Calculated properties

brucite (MgH2O2) by GLLB-SC => directional harmonic mean hole mass ⟨1/mh*⟩⁻¹ 1.767 m₀
D022 TaAl3 (space group I4/mmm) by r²SCAN => ρλ along the c-axis 46.24 10⁻¹⁶ Ω m²
α-NiS (space group P6_3/mmc), -1.6% uniaxial strain along [1-100] by GGA-PBEsol (remark: doubtful) => mean Fermi velocity ⟨vF⟩ 3.391 10⁵ m/s
Ta2VN3 (space group P-6) by r²SCAN (remark: doubtful) => DOS within ~0.2 eV of EF 0.168 states/eV per atom
tetragonal PbTiO3 (space group P4mm), at 10 GPa by GGA-PBEsol => wavenumber of the lowest-lying optical phonon at the Brillouin zone centre (negative if imaginary) 42.16 cm^-1
ordered Ta0.4Nb0.6 (space group R-3m), on the lattice of Ta2Mo3 by r²SCAN => DOS within ~0.2 eV of EF 1.106 states/eV per atom, orientationally averaged unscreened plasma frequency 7.712 eV, bare in-plane plasma frequency ωp,ab 7.808 eV, free-carrier plasma energy in the c direction 7.516 eV, bulk resistivity × MFP, directional mean 5.294 10⁻¹⁶ Ω m², (ρλ)_ab 5.258 10⁻¹⁶ Ω m²
wurtzite InAs by GGA-PBEsol => bulk modulus B 55 GPa [measured: InAs (4-coordinated, F-43m): bulk modulus 59.2 GPa]
YGa2 (space group P6/mmm), at 2 GPa by GGA-PBE => DOS within ~0.2 eV of EF 0.447 states/eV per atom, mean Fermi velocity ⟨vF⟩ 6.086 10⁵ m/s
In2NP (space group P-4m2) by GGA-PBEsol => average volume per atom 20.0 A^3/atom
Ga2AlN3 (space group P3m1), +2% biaxial strain in the (0001) plane by r²SCAN => directional harmonic mean hole mass ⟨1/mh*⟩⁻¹ 0.457 m₀, energy relative to the unstrained structure 12.52 meV atom⁻¹, mean in-plane normal stress in the tension-positive convention 8.984 GPa
LiZnP (space group F-43m), -1% uniaxial strain along [001] by PET-MAD-S 1.6 (machine-learned potential) => mean phonon thermal conductivity κph at a temperature of 300 K 10.11 W/mK, κ_lat ⊥ c at 300 K 10.27 W/mK, c-axis κ_lat at 300 K 9.792 W/mK, mean phonon thermal conductivity κph at 300 K, excluding phonon-isotope scattering 10.39 W/mK
PtCu3 (space group Pm-3m) by PET-OMAD-S (machine-learned potential) => average volume per atom 12.3 A^3/atom
NiB (space group Cmcm) by GGA-PBEsol => lattice constant a 2.892 angstrom, lattice constant b 7.306 angstrom, unit-cell parameter c 2.968 angstrom, mass per unit volume 7.361 g/cm^3, ⟨dNN⟩ 1.935 angstrom [measured: a = 2.93 Å (oC8, on the paper's own axes), density 7.13 g/cm³ (CrB type)]
LaRhSi3 (space group I4mm) by GGA-PBEsol => ρλ along the c-axis 19.80 10⁻¹⁶ Ω m²
ordered RuGe0.5Si0.5 (space group P4/mmm) by MACE-MPA-0 (machine-learned potential) (remark: without LO-TO splitting) => ω_max(Γ) 352 cm^-1
MoSi2-type Ti2Pd (space group I4/mmm), -1.5% biaxial strain in the (001) plane by GGA-PBEsol (remark: without LO-TO splitting) => ω_max(Γ) 316 cm^-1
RbN3 (space group P4/mmm) by GGA-PBEsol => directional harmonic mean hole mass ⟨1/mh*⟩⁻¹ 2.097 m₀, Hill shear modulus 5.61 GPa, VRH-averaged elastic modulus E 15.42 GPa, elastic stiffness coefficient c11 33.55 GPa, elastic stiffness coefficient c12 6.95 GPa
B3N2P (space group I-4m2) by GGA-PBE => elastic stiffness coefficient c33 557.8 GPa, elastic stiffness coefficient c44 285.5 GPa, Poisson's ratio (Hill) 0.141, hardness (Vickers, empirical estimate) 37.60 GPa, polycrystalline P-wave velocity 13.48 km s⁻¹, S-wave velocity of the polycrystalline material 8.719 km s⁻¹
YPt2 (space group Fd-3m), on the lattice of LaPt2 by GGA-PBEsol => DOS within ~0.2 eV of EF 0.594 states/eV per atom, orientationally averaged unscreened plasma frequency 3.634 eV, bulk resistivity × MFP, directional mean 17.03 10⁻¹⁶ Ω m²
alpha-B (space group R-3m), at 10 GPa by PET-MAD-S 1.6 (machine-learned potential) => average volume per atom 6.8 A^3/atom [measured: B (R-3m) at ambient pressure: volume 7.32 Å³/atom (diffraction)]
ordered Hf0.5Ti0.5O2 (space group I4_1/amd) by r²SCAN => average volume per atom 12.1 A^3/atom
3R-CuGaO2 by PET-OMAD-S (machine-learned potential) => bulk modulus B 162 GPa [measured: bulk modulus 202 GPa (delafossite, powder)]
L12 LaSn3 by SCAN => average volume per atom 27.4 A^3/atom [measured: volume 27.17 Å³/atom (diffraction)]
hexagonal La2O2S, +1.6% biaxial strain in the (0001) plane by DFT-LDA => CBM effective mass 0.97 m₀
B2 PdCu (space group Pm-3m), +2.4% biaxial strain in the (001) plane by GGA-PBE => mean Fermi velocity ⟨vF⟩ 3.637 10⁵ m/s, orientationally averaged unscreened plasma frequency 5.561 eV, bare in-plane plasma frequency ωp,ab 5.441 eV, free-carrier plasma energy in the c direction 5.792 eV, bulk resistivity × MFP, directional mean 10.16 10⁻¹⁶ Ω m², (ρλ)_ab 10.48 10⁻¹⁶ Ω m²
Li2O (space group Fm-3m), at 8 GPa by HSE => theoretical smallest valence-to-conduction band gap at the same k-point 7.753 eV
SnSi2 (space group I-4m2), on the lattice of GeSi2 by GGA-PBEsol => theoretical band gap 0.00 eV
ordered Mg0.5Hg0.5Se (space group R3m) by GGA-PBE => average volume per atom 28.8 A^3/atom
wurtzite ZnS (space group P6_3mc), +1% uniaxial strain along [0001], other dimensions held by Stillinger-Weber (force field) => energy relative to the unstrained structure 0.599 meV atom⁻¹, uniaxial stress σ (positive in tension) 0.983 GPa
VNb3N4 (space group P-6m2) by PET-OMAD-S (machine-learned potential) => E_f -1.32 eV atom⁻¹
AlB2-type ScB2 (space group P6/mmm) by r²SCAN => resistivity ρ at 300 K 8.7 uOhm cm [measured: resistivity 55 μΩ cm (293 K, approximate, read from a figure)]
V2AlC (space group P6_3/mmc), on the lattice of Ti2AlC by GGA-PBE => theoretical band gap 0.00 eV [measured: unstrained V2AlC (MAX phase, P63/mmc): band gap 0 eV (a metal, no gap)]